Calculated properties

LuLaO₃ (No. 12), uniaxial strain ∥ [010]: +1.5% by DFT-PBE (remark: doubtful) => hole mass (harmonic mean over directions) 2.529 m_e
TaPb₂ScO₆ (No. 38) by DFT-PBE => volume 14.2 Å³/atom
Mn₂BeS₂Se (No. 156) by MACE-MPA-0 (machine-learned potential) (remark: not the ground state; without LO-TO splitting) => highest zone-center phonon 498 cm-1
RuTiLa₂O₆ (No. 123), at 4 GPa by SCAN => density of states within about 0.2 eV of the Fermi level 0.252 states/eV per atom
Al₂CuNi (No. 8), constrained to the AgCuAl₂ lattice by DFT-PBE => mean distance to the nearest neighbour 2.593 Å, mean distance from the Ni site to its 12 nearest neighbours 2.789 Å
Co₆LiP₄ (No. 187) by DFT-PBE => formation energy -0.66 eV/atom
B₃AlN₂P₂ (No. 156) by hybrid DFT (HSE06) => theoretical smallest direct gap 1.663 eV
Cd₄SSeTe₂ (No. 156), under biaxial strain of -1.5% in the (0001) plane by DFT (r2SCAN) => volume 30.5 Å³/atom
ZrSiO₄ (No. 5) by DFT-PBE => electron effective mass 0.81 m_e
LaPd3N2I2 (Cc) by DFT (r2SCAN) => density of states within about 0.4 eV of the Fermi level 0.332 states/eV per atom
W₃NbS₆Se₂ (No. 156) by PBE+D3(BJ) => formation energy -0.89 eV/atom
LaRbSi₄ (No. 47) by PET-OMat-S (machine-learned potential) => shear modulus (Hill average) 21.15 GPa, Young's modulus (Hill average) 52.07 GPa
Sn5Si6 (C2/c), at 4 GPa by DFT-PBEsol => longest distance from Sn to its first shell of neighbours 3.245 Å, change in volume -5.391 %
HgZnS2 (Cm) by GLLB-SC => electron effective mass 0.12 m_e
wurtzite BP (P63mc) by DFT-PBE (remark: doubtful: it includes the strain energy of another functional's geometry) => energy relative to the zinc blende structure 11.23 meV/atom
beta′-ZnAg (Pm-3m) by vdW-DF-C09 => density of states within about 0.2 eV of the Fermi level 0.236 states/eV per atom, mean Fermi velocity 14.38 10⁵ m/s, shear modulus (Hill average) 32.98 GPa, Young's modulus (Hill average) 91.03 GPa, elastic constant C11 133.8 GPa, Poisson's ratio (Hill average) 0.380 [experiment: C11 101.9 GPa (ultrasonic pulse-echo data of Matsuo 1980)]
AgLi₂Cl₃ (No. 71), under biaxial strain of +0.8% in the (100) plane by PW91 => electron effective mass 0.44 m_e
Ag3CuCl4 (R-3m) by DFT-PBE => formation energy -0.39 eV/atom
InNbO4 (P-4m2) by DFT-PBEsol => volume 11.2 Å³/atom [experiment: InNbO4 (P2/c): volume 11.96 Å³/atom (diffraction)]
TaNbO5 (Cmcm), at 2 GPa by DFT-PBEsol (remark: doubtful: this method may have relaxed the cell to another structure than the given one) => theoretical smallest direct gap 1.428 eV
MoNi (No. 123) by SevenNet-l3i5 (machine-learned potential) => formation energy -0.02 eV/atom
NbTa₃Ti₂N₆ (No. 187) by DFT-PBEsol => density of states within about 0.4 eV of the Fermi level 0.340 states/eV per atom
AlIn₂P₃ (No. 156) by hybrid DFT (HSE06) => theoretical band gap 2.10 eV
TaBiPb₂O₆ (No. 123), constrained to the Ba₂BiTaO₆ lattice by DFT-PBE => mean distance to the nearest neighbour 2.261 Å, mean distance from the Pb site to its 12 nearest neighbours 3.071 Å